Calculated properties

Sr2HfRuO6 [P4/mcc] / GGA-PBEsol / DOS within ~0.4 eV of E_F 0.288 states/eV per atom / spin polarization ratio near the Fermi energy -44.53 % / largest local magnetic moment (spin contribution) 1.078 μ_B
ferrous chloride, nanosheet / HSE / largest local magnetic moment (spin contribution) 3.636 μ_B
In2AlAs3 [Imm2] / GGA-PBEsol / mean atomic volume 26.3 Å³/atom
V3WS4Se4 [P-6m2] / GGA-PBE / magnetic moment 0.20 Bohr magnetons per atom
Cd₂HgSeTe₂ [P3m1] / PBE+D3(BJ) (remark: doubtful: it includes the strain energy of another functional's geometry) / heat of formation -0.30 eV/atom
Rb2SnO2 [P212121], -0.5% biaxial strain in the (001) plane / GGA-PBE / length of lattice vector a 5.866 Å / unit cell dimension b 7.609 Å / c lattice constant 11.50 Å / crystal density 4.163 g/cc / mean NN distance 2.377 Å / shortest Sn–neighbor distance in the first coordination shell 2.029 Å [experiment: Rb2SnO2 (P212121): a = 5.761, b = 7.493, c = 11.167 Å (diffraction, on the paper's own axes)]
Ni₂PtCuAl₂ [P-4m2], pressure: 10 GPa / r²SCAN / mean atomic volume 14.2 Å³/atom
WHfSi₂O₈ [Imm2], (001)-plane biaxial strain: +2% / GGA-PBEsol / mean atomic volume 10.1 Å³/atom
BaCu2Se2 [I4/mmm] / GGA-PBE / heat of formation -0.87 eV/atom
silica [C2/c], uniaxial ε_[001] = +1.6%, ε_⊥ = 0 / HSE06@PBE / computed VBM–CBM gap 7.43 eV [experiment: unstrained SiO2 (amorphous, fused silica): band gap = 9.0 eV (298 K)]
Ga₂ScBN₄ [Cm] / LDA / mean atomic volume 10.3 Å³/atom
FeMg₃S₈ [R-3] / GGA-PBEsol / computed VBM–CBM gap 0.20 eV
ordered Cu₂Sb₀.₂₅As₀.₇₅ [Amm2], under biaxial strain of +1% in the (010) plane, other dimensions fixed / r²SCAN / DOS within ~0.4 eV of E_F 0.310 states/eV per atom / total energy per atom referenced to zero strain 2.109 meV/atom / mean in-plane stress (negative in compression) 2.526 GPa
K6TaNbO16 [C2] / GGA-PBE / computed VBM–CBM gap 2.92 eV
Sr2SiCO6 [R32] / SevenNet-l3i5+D3(BJ) (machine-learned potential) / min. optical phonon freq. at Γ (imag. as negative) 58.26 cm⁻¹
ordered Al₀.₂₅Ga₀.₇₅P [P-43m], (001)-plane biaxial strain: -2.4% / GW (G0W0 from PBEsol) / computed direct gap E_g,dir 1.846 eV
tantalum diarsenide [P6₂22] / GGA-PBE (remark: without LO-TO splitting) / highest phonon wavenumber at q = 0 (without LO–TO splitting) 206 cm⁻¹ [experiment: TaAs2 (C2/m): highest zone-centre phonon = 286 cm⁻¹ (by Raman scattering, on a single crystal)]
AgCd2OH3 [P4/mmm] / GGA-PBEsol / crystal density 6.401 g/cc / mean NN distance 2.249 Å / length of lattice vector a 4.498 Å / c lattice constant 4.510 Å / average Cd-site bond length (4 nearest neighbors) 2.249 Å
YFeNi₄N₈ [F-43m] / GGA-PBE / computed VBM–CBM gap 0.00 eV
Mg₂AsCl [P3m1], (0001)-plane biaxial strain: +1.2% / GW (G0W0 from LDA) / computed VBM–CBM gap 2.05 eV
Sn₃S₂Se₄ [C2/m], C2/m ordered phase, 33% dissimilar pairs / PBE+D3(BJ) / crystal density 5.515 g/cc / mean NN distance 2.658 Å / length of lattice vector a 19.63 Å / unit cell dimension b 3.788 Å / c lattice constant 5.960 Å / cell angle beta (conventional cell) 90.39 deg
Sb₂Te₂S [R3m] / rev-vdW-DF2 / mean atomic volume 30.2 Å³/atom
WTaS₃Te [P3m1], lattice parameters set to WReS₃Te values / LDA / DOS within ~0.2 eV of E_F 0.428 states/eV per atom
FeCoPdNi [Pmmm] / WC / DOS within ~0.2 eV of E_F 0.697 states/eV per atom / spin polarization ratio near the Fermi energy -59.03 % / largest local magnetic moment (spin contribution) 2.862 μ_B